[PET-MAD-S 1.6 (machine-learned potential)] zinc-blende CdSe (space group F-43m): atomic volume = 29 A^3/atom; vs experiment: CdSe (P63mc): volume = 28.05 Å³/atom (diffraction)
[HSE12] tetragonal TiNi4Al5 (space group No. 123): near-Fermi-level density of states (DOS, window half-width ≈ 0.2 eV) = 0.246 states/eV per atom